Simulation summary

When PbSnO3 (lead tin oxide) (space group R3c, No. 161) is calculated with DFT-HSE06, the computed band gap is 2.81 eV. Measurements on PbSnO3 (Fd-3m) find a band gap of 2.8 eV (powder, UV-vis diffuse reflectance).